First-principles data

* monoclinic As2CrMn in P21/m: GGA-PBE volume 15.0 Å³ per atom
* PtO2 in Pa-3: r²SCAN net moment 0.00 μB per atom
* orthorhombic Li2O4W in Fddd: GGA-PBE energy of formation -2.27 eV per atom [experimental value: Li2O4W (trigonal, R-3): formation enthalpy -1604 kJ/mol]
* triclinic BaGa2GeS6 in P1: r2SCAN+rVV10 density 3.90 g/cm³, energy above competing phases -20 meV/atom, cohesive energy 4.21 eV/atom [experimental value: BaGa2GeS6 (trigonal, R3): density 3.89 g/cm³ (calculated from lattice parameters, X-ray)]
* tetragonal Cl2Cu2O in I41/amd: GGA-PBE volume 19.1 Å³ per atom [experimental value: Cl2Cu2O (Fddd): volume 17.32 Å³/atom (293 K, diffraction)]
* tetragonal LuO6RaSrTa in I-4: r²SCAN energy above competing phases 26 meV/atom
* monoclinic F4MgMn in P21/c: r2SCAN+U+rVV10 density 3.63 g/cm³, energy above competing phases 8 meV/atom
* tetragonal CrMn in P4/nmm: r²SCAN net moment 0.00 μB per atom
* monoclinic CoO4Ra3 in C2/c: r2SCAN+U (remark: the magnetic order is undecided) net moment 0.38 μB per atom
* CoBe3 in Pm-3m: r²SCAN calculated band gap 0.00 eV
* rhombohedral CaEu2O8P2 in R-3m: r²SCAN (remark: the magnetic order is undecided) net moment 1.08 μB per atom
* Zn3Se3·8H2O in P21: r2SCAN+rVV10 density 3.02 g/cm³, energy above competing phases 26 meV/atom, cohesive energy 3.44 eV/atom